[Boltzmann equation in PET-OMat, on a structure that the potential relaxed and DFT didn't] Ca₂PrAs₂Br (space group P3̄m1, #164), temperature: 300: MLIP-BTE ⟨κ_lat⟩ at 300 K = 1.25 W/(m·K), κph at 300 K along the most thermally conductive direction, from the BTE using a machine learning potential (MLP) = 1.61 W/(m·K), MLIP-BTE phonon thermal conductivity at 300 K, minimised over all directions = 0.55 W/(m·K), max-to-min anisotropy ratio of the phonon thermal conductivity at 300 K from BTE calculations with a machine-learned force field = 2.95, MLIP-BTE average κ_lat at 300 K with no isotope scattering = 1.26 W/(m·K), mean relative phonon linewidth at 300 K (BTE, machine-learning potential) = 3.58 %
[Boltzmann equation in PET-MAD, on a structure that the potential relaxed and DFT didn't] Na2CuAuO4 (space group P2/m), temperature: 300: MLIP-BTE ⟨κ_lat⟩ at 300 K = 10.47 W/(m·K), κph at 300 K along the most thermally conductive direction, from the BTE using a machine learning potential (MLP) = 24.20 W/(m·K), MLIP-BTE phonon thermal conductivity at 300 K, minimised over all directions = 2.45 W/(m·K), max-to-min anisotropy ratio of the phonon thermal conductivity at 300 K from BTE calculations with a machine-learned force field = 9.90, MLIP-BTE average κ_lat at 300 K with no isotope scattering = 10.52 W/(m·K), mean relative phonon linewidth at 300 K (BTE, machine-learning potential) = 2.89 %
[Boltzmann equation in PET-MAD, on a structure that the potential relaxed and DFT didn't] Sr₄Cu₂O₇ (space group P2₁/c, #14), temperature: 300: MLIP-BTE ⟨κ_lat⟩ at 300 K = 3.35 W/(m·K), κph at 300 K along the most thermally conductive direction, from the BTE using a machine learning potential (MLP) = 3.96 W/(m·K), MLIP-BTE phonon thermal conductivity at 300 K, minimised over all directions = 2.95 W/(m·K), max-to-min anisotropy ratio of the phonon thermal conductivity at 300 K from BTE calculations with a machine-learned force field = 1.34, MLIP-BTE average κ_lat at 300 K with no isotope scattering = 3.35 W/(m·K), mean relative phonon linewidth at 300 K (BTE, machine-learning potential) = 3.12 %
[Boltzmann equation in PET-MAD, on a structure that the potential relaxed and DFT didn't] YCo₃O₆ (space group C2/m, #12), temperature: 300: MLIP-BTE ⟨κ_lat⟩ at 300 K = 27.17 W/(m·K), κph at 300 K along the most thermally conductive direction, from the BTE using a machine learning potential (MLP) = 38.99 W/(m·K), MLIP-BTE phonon thermal conductivity at 300 K, minimised over all directions = 11.89 W/(m·K), max-to-min anisotropy ratio of the phonon thermal conductivity at 300 K from BTE calculations with a machine-learned force field = 3.28, MLIP-BTE average κ_lat at 300 K with no isotope scattering = 27.20 W/(m·K), mean relative phonon linewidth at 300 K (BTE, machine-learning potential) = 0.55 %
[Boltzmann equation in PET-MAD, on a structure that the potential relaxed and DFT didn't] TiNb₃O₆ (space group R3̄, #148), temperature: 300, grain: 50: MLIP-BTE ⟨κ_lat⟩ at 300 K = 7.72 W/(m·K), κph at 300 K along the most thermally conductive direction, from the BTE using a machine learning potential (MLP) = 8.84 W/(m·K), MLIP-BTE phonon thermal conductivity at 300 K, minimised over all directions = 7.16 W/(m·K), max-to-min anisotropy ratio of the phonon thermal conductivity at 300 K from BTE calculations with a machine-learned force field = 1.23, MLIP-BTE average κ_lat at 300 K with no isotope scattering = 7.73 W/(m·K), mean relative phonon linewidth at 300 K (BTE, machine-learning potential) = 1.71 %
[Boltzmann equation in PET-MAD, on a structure that the potential relaxed and DFT didn't] Ga₄SnTe₉ (space group P4, #75), temperature: 300: MLIP-BTE ⟨κ_lat⟩ at 300 K = 1.62 W/(m·K), κph at 300 K along the most thermally conductive direction, from the BTE using a machine learning potential (MLP) = 2.21 W/(m·K), MLIP-BTE phonon thermal conductivity at 300 K, minimised over all directions = 1.32 W/(m·K), max-to-min anisotropy ratio of the phonon thermal conductivity at 300 K from BTE calculations with a machine-learned force field = 1.67, MLIP-BTE average κ_lat at 300 K with no isotope scattering = 1.64 W/(m·K), mean relative phonon linewidth at 300 K (BTE, machine-learning potential) = 1.61 %
[Boltzmann equation in PET-MAD, on a structure that the potential relaxed and DFT didn't] SiC (space group F-43m), temperature: 300, grain: 20: MLIP-BTE ⟨κ_lat⟩ at 300 K = 483.95 W/(m·K), κph at 300 K along the most thermally conductive direction, from the BTE using a machine learning potential (MLP) = 483.95 W/(m·K), MLIP-BTE phonon thermal conductivity at 300 K, minimised over all directions = 483.95 W/(m·K), max-to-min anisotropy ratio of the phonon thermal conductivity at 300 K from BTE calculations with a machine-learned force field = 1.00, MLIP-BTE average κ_lat at 300 K with no isotope scattering = 548.33 W/(m·K), mean relative phonon linewidth at 300 K (BTE, machine-learning potential) = 0.16 % [measured: thermal conductivity = 4.9 W/(cm K) (β)]
[Boltzmann equation in PET-MAD, on a structure that the potential relaxed and DFT didn't] Zn₃Si₂O₇ (space group P2₁, #4), temperature: 300: MLIP-BTE ⟨κ_lat⟩ at 300 K = 6.61 W/(m·K), κph at 300 K along the most thermally conductive direction, from the BTE using a machine learning potential (MLP) = 8.10 W/(m·K), MLIP-BTE phonon thermal conductivity at 300 K, minimised over all directions = 5.30 W/(m·K), max-to-min anisotropy ratio of the phonon thermal conductivity at 300 K from BTE calculations with a machine-learned force field = 1.53, MLIP-BTE average κ_lat at 300 K with no isotope scattering = 6.74 W/(m·K), mean relative phonon linewidth at 300 K (BTE, machine-learning potential) = 1.30 %
[Boltzmann equation in PET-MAD, on a structure that the potential relaxed and DFT didn't] KTlAl₂O₄ (space group Pbca, #61), temperature: 300: MLIP-BTE ⟨κ_lat⟩ at 300 K = 1.62 W/(m·K), κph at 300 K along the most thermally conductive direction, from the BTE using a machine learning potential (MLP) = 1.82 W/(m·K), MLIP-BTE phonon thermal conductivity at 300 K, minimised over all directions = 1.38 W/(m·K), max-to-min anisotropy ratio of the phonon thermal conductivity at 300 K from BTE calculations with a machine-learned force field = 1.32, MLIP-BTE average κ_lat at 300 K with no isotope scattering = 1.63 W/(m·K), mean relative phonon linewidth at 300 K (BTE, machine-learning potential) = 4.33 %
[Boltzmann equation in PET-MAD, on a structure that the potential relaxed and DFT didn't] ZnBe₂Te₃ (space group P3m1, #156), temperature: 300: MLIP-BTE ⟨κ_lat⟩ at 300 K = 24.51 W/(m·K), κph at 300 K along the most thermally conductive direction, from the BTE using a machine learning potential (MLP) = 26.91 W/(m·K), MLIP-BTE phonon thermal conductivity at 300 K, minimised over all directions = 19.72 W/(m·K), max-to-min anisotropy ratio of the phonon thermal conductivity at 300 K from BTE calculations with a machine-learned force field = 1.36, MLIP-BTE average κ_lat at 300 K with no isotope scattering = 27.39 W/(m·K), mean relative phonon linewidth at 300 K (BTE, machine-learning potential) = 0.60 %
[Boltzmann equation in PET-MAD, on a structure that the potential relaxed and DFT didn't] CaBe₂P₂O₈ (space group P3̄, #147), temperature: 300: MLIP-BTE ⟨κ_lat⟩ at 300 K = 10.49 W/(m·K), κph at 300 K along the most thermally conductive direction, from the BTE using a machine learning potential (MLP) = 11.59 W/(m·K), MLIP-BTE phonon thermal conductivity at 300 K, minimised over all directions = 8.28 W/(m·K), max-to-min anisotropy ratio of the phonon thermal conductivity at 300 K from BTE calculations with a machine-learned force field = 1.40, MLIP-BTE average κ_lat at 300 K with no isotope scattering = 10.55 W/(m·K), mean relative phonon linewidth at 300 K (BTE, machine-learning potential) = 1.06 %
[Boltzmann equation in PET-MAD, on a structure that the potential relaxed and DFT didn't] CsRbHfO₃ (space group C2/c, #15), temperature: 300: MLIP-BTE ⟨κ_lat⟩ at 300 K = 1.16 W/(m·K), κph at 300 K along the most thermally conductive direction, from the BTE using a machine learning potential (MLP) = 1.84 W/(m·K), MLIP-BTE phonon thermal conductivity at 300 K, minimised over all directions = 0.77 W/(m·K), max-to-min anisotropy ratio of the phonon thermal conductivity at 300 K from BTE calculations with a machine-learned force field = 2.39, MLIP-BTE average κ_lat at 300 K with no isotope scattering = 1.17 W/(m·K), mean relative phonon linewidth at 300 K (BTE, machine-learning potential) = 3.80 %
[Boltzmann equation in PET-MAD, on a structure that the potential relaxed and DFT didn't] ordered Sn₀.₅Ge₀.₅Se₂ (space group P4₁22, #91), temperature: 300: MLIP-BTE ⟨κ_lat⟩ at 300 K = 2.13 W/(m·K), κph at 300 K along the most thermally conductive direction, from the BTE using a machine learning potential (MLP) = 2.25 W/(m·K), MLIP-BTE phonon thermal conductivity at 300 K, minimised over all directions = 2.07 W/(m·K), max-to-min anisotropy ratio of the phonon thermal conductivity at 300 K from BTE calculations with a machine-learned force field = 1.09, MLIP-BTE average κ_lat at 300 K with no isotope scattering = 2.15 W/(m·K), mean relative phonon linewidth at 300 K (BTE, machine-learning potential) = 3.10 %
[Boltzmann equation in PET-MAD, on a structure that the potential relaxed and DFT didn't] WB₆C₆N₆ (space group R3̄, #148), temperature: 300: MLIP-BTE ⟨κ_lat⟩ at 300 K = 73.85 W/(m·K), κph at 300 K along the most thermally conductive direction, from the BTE using a machine learning potential (MLP) = 101.07 W/(m·K), MLIP-BTE phonon thermal conductivity at 300 K, minimised over all directions = 19.41 W/(m·K), max-to-min anisotropy ratio of the phonon thermal conductivity at 300 K from BTE calculations with a machine-learned force field = 5.21, MLIP-BTE average κ_lat at 300 K with no isotope scattering = 80.44 W/(m·K), mean relative phonon linewidth at 300 K (BTE, machine-learning potential) = 0.28 %
[Boltzmann equation in PET-MAD, on a structure that the potential relaxed and DFT didn't] Lu₅Y₅Ni₄Pt₄Ag₂Sn₂Sb₈ (space group I4̄, #82), temperature: 300: MLIP-BTE ⟨κ_lat⟩ at 300 K = 1.82 W/(m·K), κph at 300 K along the most thermally conductive direction, from the BTE using a machine learning potential (MLP) = 1.96 W/(m·K), MLIP-BTE phonon thermal conductivity at 300 K, minimised over all directions = 1.74 W/(m·K), max-to-min anisotropy ratio of the phonon thermal conductivity at 300 K from BTE calculations with a machine-learned force field = 1.13, MLIP-BTE average κ_lat at 300 K with no isotope scattering = 1.82 W/(m·K), mean relative phonon linewidth at 300 K (BTE, machine-learning potential) = 1.20 %
[Boltzmann equation in PET-MAD, on a structure that the potential relaxed and DFT didn't] MgTiSb₂O₈ (space group P2, #3), temperature: 300, grain: 20: MLIP-BTE ⟨κ_lat⟩ at 300 K = 11.91 W/(m·K), κph at 300 K along the most thermally conductive direction, from the BTE using a machine learning potential (MLP) = 14.58 W/(m·K), MLIP-BTE phonon thermal conductivity at 300 K, minimised over all directions = 10.44 W/(m·K), max-to-min anisotropy ratio of the phonon thermal conductivity at 300 K from BTE calculations with a machine-learned force field = 1.40, MLIP-BTE average κ_lat at 300 K with no isotope scattering = 11.98 W/(m·K), mean relative phonon linewidth at 300 K (BTE, machine-learning potential) = 1.20 %
[Boltzmann equation in PET-MAD, on a structure that the potential relaxed and DFT didn't] ZnGa₂GeN₄ (space group I4̄2m, #121), temperature: 300: MLIP-BTE ⟨κ_lat⟩ at 300 K = 89.73 W/(m·K), κph at 300 K along the most thermally conductive direction, from the BTE using a machine learning potential (MLP) = 89.75 W/(m·K), MLIP-BTE phonon thermal conductivity at 300 K, minimised over all directions = 89.71 W/(m·K), max-to-min anisotropy ratio of the phonon thermal conductivity at 300 K from BTE calculations with a machine-learned force field = 1.00, MLIP-BTE average κ_lat at 300 K with no isotope scattering = 100.17 W/(m·K), mean relative phonon linewidth at 300 K (BTE, machine-learning potential) = 0.39 %
[Boltzmann equation in PET-MAD, on a structure that the potential relaxed and DFT didn't] Mg₇Ge₂Bi₂ (space group Fd3̄m, #227), temperature: 300: MLIP-BTE ⟨κ_lat⟩ at 300 K = 1.10 W/(m·K), κph at 300 K along the most thermally conductive direction, from the BTE using a machine learning potential (MLP) = 1.10 W/(m·K), MLIP-BTE phonon thermal conductivity at 300 K, minimised over all directions = 1.10 W/(m·K), max-to-min anisotropy ratio of the phonon thermal conductivity at 300 K from BTE calculations with a machine-learned force field = 1.00, MLIP-BTE average κ_lat at 300 K with no isotope scattering = 1.11 W/(m·K), mean relative phonon linewidth at 300 K (BTE, machine-learning potential) = 5.46 %
[Boltzmann equation in PET-MAD, on a structure that the potential relaxed and DFT didn't] Ge₁₃O (space group Pmma, #51), temperature: 300: MLIP-BTE ⟨κ_lat⟩ at 300 K = 21.54 W/(m·K), κph at 300 K along the most thermally conductive direction, from the BTE using a machine learning potential (MLP) = 28.46 W/(m·K), MLIP-BTE phonon thermal conductivity at 300 K, minimised over all directions = 16.54 W/(m·K), max-to-min anisotropy ratio of the phonon thermal conductivity at 300 K from BTE calculations with a machine-learned force field = 1.72, MLIP-BTE average κ_lat at 300 K with no isotope scattering = 23.53 W/(m·K), mean relative phonon linewidth at 300 K (BTE, machine-learning potential) = 0.60 %
[Boltzmann equation in PET-MAD, on a structure that the potential relaxed and DFT didn't] 2H-YCuO₂, temperature: 300: MLIP-BTE ⟨κ_lat⟩ at 300 K = 23.09 W/(m·K), κph at 300 K along the most thermally conductive direction, from the BTE using a machine learning potential (MLP) = 27.57 W/(m·K), MLIP-BTE phonon thermal conductivity at 300 K, minimised over all directions = 20.85 W/(m·K), max-to-min anisotropy ratio of the phonon thermal conductivity at 300 K from BTE calculations with a machine-learned force field = 1.32, MLIP-BTE average κ_lat at 300 K with no isotope scattering = 23.37 W/(m·K), mean relative phonon linewidth at 300 K (BTE, machine-learning potential) = 1.70 %
[Boltzmann equation in PET-MAD, on a structure that the potential relaxed and DFT didn't] AgZn2InSn2Te8 (space group P-4), temperature: 300: MLIP-BTE ⟨κ_lat⟩ at 300 K = 1.98 W/(m·K), κph at 300 K along the most thermally conductive direction, from the BTE using a machine learning potential (MLP) = 2.23 W/(m·K), MLIP-BTE phonon thermal conductivity at 300 K, minimised over all directions = 1.86 W/(m·K), max-to-min anisotropy ratio of the phonon thermal conductivity at 300 K from BTE calculations with a machine-learned force field = 1.20, MLIP-BTE average κ_lat at 300 K with no isotope scattering = 2.00 W/(m·K), mean relative phonon linewidth at 300 K (BTE, machine-learning potential) = 1.41 %
[Boltzmann equation in PET-MAD, on a structure that the potential relaxed and DFT didn't] YTaO₄ (space group P2/c, #13), temperature: 300: MLIP-BTE ⟨κ_lat⟩ at 300 K = 6.95 W/(m·K), κph at 300 K along the most thermally conductive direction, from the BTE using a machine learning potential (MLP) = 8.45 W/(m·K), MLIP-BTE phonon thermal conductivity at 300 K, minimised over all directions = 4.83 W/(m·K), max-to-min anisotropy ratio of the phonon thermal conductivity at 300 K from BTE calculations with a machine-learned force field = 1.75, MLIP-BTE average κ_lat at 300 K with no isotope scattering = 6.96 W/(m·K), mean relative phonon linewidth at 300 K (BTE, machine-learning potential) = 1.87 %
[Boltzmann equation in PET-MAD, on a structure that the potential relaxed and DFT didn't] CuAuWTe4 (space group I222), temperature: 300: MLIP-BTE ⟨κ_lat⟩ at 300 K = 1.64 W/(m·K), κph at 300 K along the most thermally conductive direction, from the BTE using a machine learning potential (MLP) = 2.42 W/(m·K), MLIP-BTE phonon thermal conductivity at 300 K, minimised over all directions = 0.49 W/(m·K), max-to-min anisotropy ratio of the phonon thermal conductivity at 300 K from BTE calculations with a machine-learned force field = 4.98, MLIP-BTE average κ_lat at 300 K with no isotope scattering = 1.65 W/(m·K), mean relative phonon linewidth at 300 K (BTE, machine-learning potential) = 2.60 %
[Boltzmann equation in PET-MAD, on a structure that the potential relaxed and DFT didn't] chalcopyrite ZnGeAs2 (space group I-42d), temperature: 300: MLIP-BTE ⟨κ_lat⟩ at 300 K = 21.49 W/(m·K), κph at 300 K along the most thermally conductive direction, from the BTE using a machine learning potential (MLP) = 21.54 W/(m·K), MLIP-BTE phonon thermal conductivity at 300 K, minimised over all directions = 21.47 W/(m·K), max-to-min anisotropy ratio of the phonon thermal conductivity at 300 K from BTE calculations with a machine-learned force field = 1.00, MLIP-BTE average κ_lat at 300 K with no isotope scattering = 22.34 W/(m·K), mean relative phonon linewidth at 300 K (BTE, machine-learning potential) = 0.60 % [measured: thermal conductivity = 11 W/(m K) (300 K)]